DFT results

HSE06 hybrid DFT run on 1T-HfS2 (#164), point defect Mg_Hf, 1 out of 9 (remark: doubtful: it includes the strain energy of another functional's geometry) finished: substitution energy = 5.1 eV
r2SCAN meta-GGA run on C2CdNiO6 (#148), point defect V_Cd^{0}, supercell of 40 atoms finished: net spin magnetization integrated over the cell = 6 Bohr magnetons, largest local magnetic moment (spin contribution) = 1.667 Bohr magnetons
r2SCAN meta-GGA run on Ti3Ag4 (I4/mmm) finished: electronic DOS in a window of about ±0.4 eV centered on the Fermi energy = 0.559 states/eV per atom, spin polarization around the Fermi energy = 5.86 %, largest local magnetic moment (spin contribution) = 0.742 Bohr magnetons
HSE06+D3(BJ) run on Br2Cl2Zr (#13) finished: computed band gap = 4.1 eV
HISS+SOC run on BrSbSr2 (#141), (100) slab, slab thickness = 9.7 Å finished: computed lowest direct band-gap energy E_dir = 1.800 eV
r2SCAN-L run on Co2NiSi5Ti (#156) finished: electronic DOS in a window of about ±0.4 eV centered on the Fermi energy = 0.399 states/eV per atom
DFT-LDA run on TaMoS2Se2 (P2/m) finished: electronic DOS in a window of about ±0.4 eV centered on the Fermi energy = 0.533 states/eV per atom
HSE06 hybrid DFT run on Cu2HgI4 (#111) (remark: doubtful) finished: computed maximum gap around the Fermi energy = 1.412 eV [experiment: Cu2HgI4 (I-42m): band gap 1.96 eV (film, optical measurement)]
r2SCAN meta-GGA run on In4NbRh5 (#123), (110) slab, slab thickness = 8.6 Å finished: nearest-neighbor distance averaged over all atoms = 2.692 Å, film thickness measured between the outermost atomic centers = 7.016 Å, shortest interatomic distance = 2.580 Å
r2SCAN meta-GGA run on Rh3Ti (#221), point defect In_Ti, 1 out of 8 finished: electronic DOS in a window of about ±0.4 eV centered on the Fermi energy = 0.830 states/eV per atom
DFT (PBEsol) run on AgAl2Sc2 (#127) finished: electronic DOS in a window of about ±0.4 eV centered on the Fermi energy = 0.718 states/eV per atom
r2SCAN meta-GGA run on HfInScZn (#99), (110) slab, slab thickness = 6.7 Å finished: work function φ = 4.0 eV